Calculated properties

Q: What does DFT (PBEsol) give for MgLa3 [Pm-3m]?
A: The density of states within about 0.2 eV of the Fermi level is 1.259 states/eV per atom.

Task: estimate the PET-OMat-S (machine-learned potential) result for orthorhombic GaAl2N3 [C222, #21] (biaxial ε∥ = +1%, (100) plane).
Answer: energy relative to the unstrained cell 1.998 meV/atom and mean in-plane stress, positive in tension 2.793 GPa

Task: estimate the DFT (PBE) result for rhombohedral Ti4C3N [R-3m, #166] (biaxial ε∥ = -2%, (0001) plane).
Answer: density of states within about 0.2 eV of the Fermi level 0.227 states/eV per atom, energy relative to the unstrained cell 15.27 meV/atom and mean in-plane stress, positive in tension -12.32 GPa

Q: What does HSE06@PBE give for InGaS3 [C2/m] (+1% biaxial strain in the (001) plane)?
A: The calculated smallest direct gap is 1.674 eV.
As measured, unstrained InGaS3 (P61) has a band gap of 2.73 eV (imaging spectroscopic ellipsometry).

Task: estimate the DFT (PBE) result for Mo (molybdenum).
Answer: density of states within about 0.2 eV of the Fermi level 0.630 states/eV per atom, mean Fermi velocity 7.746 10⁵ m/s, shear modulus (Hill average) 117.3 GPa, Young's modulus (Hill average) 305.9 GPa, elastic constant C11 460.1 GPa and elastic constant C12 160.7 GPa
Measurements on it find a shear modulus of 125.6 GPa, a Young's modulus of 332 GPa (nanoindentation), a C11 of 460 GPa (single crystal, 293 K, ultrasonic) and a C12 of 172.4 GPa (bcc, single crystal, 298 K).

Task: estimate the PET-OMAD-S (machine-learned potential) result for Hf2TiC3 [P-3m1].
Answer: lowest optical phonon at the zone centre (negative if imaginary) 115.7 cm⁻¹

Task: estimate the DFT (PBE) result for alpha-quartz silicon dioxide.
Answer: calculated band gap 6.9 eV
As measured, it has a band gap of 9.0 eV (quartz, approximate).

Q: What does DFT (PBE) give for cubic ordered Ta0.5Nb0.5Co2 [F-43m, #216] (ferromagnetically ordered)?
A: The net magnetic moment is 0.1 μB per atom.